Calculated properties

Compound  Space group  System  Functional  Remark  Result  measured
Fe2PtPdNi4  Pmmm  -  PET-OMat-S (machine-learned potential)  -  energy of formation -0.09 eV per atom  -
zinc-blende FeN  F-43m  at 3 GPa  GGA-PBE  doubtful  density of states within about 0.2 eV of the Fermi level 0.657 states/eV per atom; mean Fermi velocity 3.621 10⁵ m/s  -
cubic scandium sesquioxide  Ia-3  -  GGA-PBEsol  -  mean electron mass 1.07 electron masses  -
L12 lanthanum tristannide  -  -  GGA-PBE  -  energy of formation -0.58 eV per atom  formation enthalpy = -242.8 kJ/mol (powder, direct calorimetry)
La2MnVO6  P4/mmm  -  GGA-PBE  -  energy of formation -2.71 eV per atom  -
ordered Cd0.5Hg0.5S  Pmm2  -3% equibiaxial strain in (100)  PBE0@PBE  -  computed smallest direct gap 1.666 eV  -
ordered Nb0.4Ta0.6C  R3m  -  revPBE  -  density of states within about 0.2 eV of the Fermi level 0.455 states/eV per atom  -
PbSnSSe  R3m  -  PET-OMAD-S (machine-learned potential)  -  bulk modulus 52 GPa  -